Computed values

crystal, symmetry, system, method, remark, result, measured
TiTa3C4, P3m1, -, rSCAN, doubtful: it includes the strain energy of another functional's geometry, formation energy per atom -0.27 eV per atom, -
Hg4SSeTe2, R3m, -, Stillinger-Weber (force field), -, single-crystal elastic constant C44 15.23 GPa; Poisson's ratio from the Hill-averaged bulk and shear moduli 0.350; polycrystalline longitudinal sound velocity 2.945 km s⁻¹; polycrystalline transverse sound velocity 1.415 km s⁻¹; Debye temperature from elastic wave velocities 152.5 K, -
SrScCu10, P6/mmm, 8 GPa, PBE+SOC, -, D(E) averaged from about 0.4 eV below to about 0.4 eV above EF 0.482 states/eV per atom, -
KBiTe2, R-3m, -, PBEsol0, -, computed energy gap 2.15 eV, -
LaNbO4, P-4m2, -, SevenNet-l3i5 (machine-learned potential), -, volume per atom 12.9 Å³/atom, LaNbO4 (C2/c): volume 13.95 Å³/atom (diffraction)
WMoAgAl5, P4/mmm, under biaxial strain of +2.4% in the (100) plane, LDA, -, volume per atom 15.3 Å³/atom, -
Cd2HgSeTe2, P3m1, "(0001) biaxial strain, ε∥ = +1.5%, ε⊥ = 0", r2SCAN, -, ⟨dNN⟩ 2.776 Å; minimum distance from Te to its nearest neighbors 2.845 Å; distance from tellurium to the furthest atom in its first coordination sphere 2.861 Å, -
NaBiO2, C2/c, "ε_[001] = +1.5%, uniaxial", HSE06@PBE, -, computed energy gap 1.91 eV, -